First-principles data

formula	space group	case	theory	volume [Å³ per atom]	measured
monoclinic TeSe₂	C2	-	r2SCAN+D3(BJ)	29.0	-
tetragonal Pt₂PdFe	P4/mmm	-1.5% [110] uniaxial strain	PET-OMat-S (machine-learned potential)	14.7	-
tetragonal Au₃AsSe₄	I4̄2m	-	HSE06	25.5	-
monoclinic ScNa₂PS₄	P2/m	-	r²SCAN	19.4	-
tetragonal YSbO₄	I4₁/a	-	r2SCAN+D3(BJ)	12.4	-
monoclinic In₂Te	C2/m	-	HSEsol	29.8	-
monoclinic InAg₈Au₂Sb	C2/m	at a pressure of 10 GPa	PET-MAD-S 1.6 (machine-learned potential)	16.8	-
hexagonal Ir₃Co₂Ti₃	P6̄2m	-	r2SCAN+SOC	13.7	-
monoclinic SbBiTeSe₂	Cm	-	SCAN+rVV10	30.2	-
In2Ga2P3As	P3m1	-	PBEsol	23.4	-
rhombohedral cadmium monosulfide (CdS)	R3m	-	HSE06	25.5	CdS (F-43m): volume 24.81 Å³/atom (diffraction)
rhombohedral Pb₄S₂SeTe	R3m	-	PBEsol	28.1	-
rhombohedral Ga₄InP₂As₃	R3m	+2.4% isotropic strain within the (0001) plane	MACE-MPA-0 (machine-learned potential)	24.5	-
tetragonal ScBa₂O₃F	P4/nmm	-	PBEsol	16.3	-
epsilon-dititanium nitride	P4₂/mnm	-1.5% [110] uniaxial strain	PBEsol	11.9	unstrained Ti2N (P42/mnm): volume 12.37 Å³/atom (diffraction)
hexagonal discandium carbide (Sc₂C)	P6₃/mmc	-	LDA	17.1	-
VMnGa	I4mm	-1.5% uniaxial strain along [001]	HSE06	12.3	-
rhombohedral InYS₃	R3c	-	r²SCAN	23.9	-
NaLaLiInCl6	R3	-	MS0	28.1	-
tetragonal indium orthotantalate (InTaO₄)	I4₁md	-	PBEsol	12.3	InTaO4 (P2/c): volume 11.98 Å³/atom (diffraction)
rhombohedral AlTa₂C	R3̄m	-	PBEsol	14.4	-
hexagonal CuHf₄C₂S	P6̄m2	-	r²SCAN	15.1	-
tetragonal Al₂Co₃V	P4/mmm	-	r²SCAN	11.6	-
orthorhombic IrPd₅Mo₂	Amm2	-	HSE06	14.6	-